First-principles data

Calculations on the LiBeAs (100) surface (P4/nmm, tetragonal) (11.2 Å thick film) with GGA-PBEsol yield a surface energy γ of 0.70 J m-2.
Calculations on the ZnSiN2 (11-20) surface (R-3m, rhombohedral) (8.5 Å thick film) with GGA-PBEsol yield an EA of 4.01 eV.
Calculations on the NiAs-type NiS (11-20) surface (6.8 Å thick film) with r²SCAN (remark: doubtful: it includes the strain energy of another functional's geometry) yield a surface energy γ of 0.28 J m-2.
Calculations on NiSi2 (Fm-3m) with GFN1-xTB (tight binding) yield a V/N of 15.0 A^3/atom. Experiment gives it a volume of 13.17 Å³/atom (diffraction).
With GGA-PBEsol, we obtain for the Ta2NbC3 (10-10) surface (P-3m1, trigonal) (8.2 Å thick film) a density of states within about 0.2 eV of the Fermi energy of 0.371 states/eV per atom.
Calculations on Te substituting for Se in TiSSe (P3m1) (1 in 9) with PBE+D3(BJ) yield a cell length a of 3.423 Å, a lattice constant c of 5.802 Å, an average distance from the impurity site to the 3 nearest atoms of 2.758 Å and a change in cell volume per atom of 1.600 %.
Calculations on the TiNiGe (001) surface (Pnma, orthorhombic) (10.5 Å thick film) with DFT-LDA yield a work function of 4.16 eV.
Calculations on MoGeSi (I4mm, tetragonal) with GGA-PBEsol yield a density of states within about 0.4 eV of the Fermi energy of 0.179 states/eV per atom.